Computed values

crystal  space group  case  observed  functional  result
colquiriite-type LiCaFeF₆  -  -  -  PBE+U  formation energy -3.34 eV/atom
Cd2Sc2AlGaO8  Pm  -  -  MACE-MPA-0 (machine-learned potential)  volume 12.4 Å³/atom
tetragonal BaTiO₃  -  +2.4% uniaxial strain along [110]  unstrained BaTiO3 (P4mm): volume = 12.81 Å³/atom (298 K, diffraction)  PBEsol  volume 12.9 Å³/atom
WMoN₂  P6̄m2, hexagonal  -  -  LDA  density of states within about 0.4 eV of the Fermi level 0.364 states/eV per atom; energy relative to the P3m1 order with 12% unlike pairs 0.249 meV/atom
Nb4CAs3  Pmmm  -  -  SevenNet-0 (machine-learned potential)  lowest optical phonon at the zone centre (negative if imaginary) -261.6 cm⁻¹
YLuRu₆C₄  P6/mmm, hexagonal  +0.75% biaxial strain in the (0001) plane  -  PBEsol  volume 12.3 Å³/atom
Y₂ZrO₅  Pnma, orthorhombic  +2% uniaxial strain along [001]  -  PBEsol  longest distance from O to its first shell of neighbours 2.389 Å; mean transverse strain -0.513 %
4H-ZnS  -  -  ZnS (phase not stated): static permittivity = 8.37 (single crystal, eps11 component)  PBEsol  static dielectric constant 8.9
Mg₂AsCl  P3m1, trigonal  -  -  PBE+D3(BJ)  shear modulus (Hill average) 18.99 GPa; Young's modulus (Hill average) 50.65 GPa; elastic constant C11 90.47 GPa; elastic constant C12 36.66 GPa; elastic constant C13 26.63 GPa
YBiO2Te  I4mm  -  -  PBE  formation energy -1.89 eV/atom
Nb₃W₂Mo  P3m1, trigonal  +1.6% uniaxial strain along [11-20], other dimensions held  -  LAK  calculated band gap 0.00 eV
BN  Fmm2, orthorhombic  +1.2% biaxial strain in the (010) plane  unstrained BN (F-43m): volume = 5.91 Å³/atom (diffraction)  LDA  volume 8.7 Å³/atom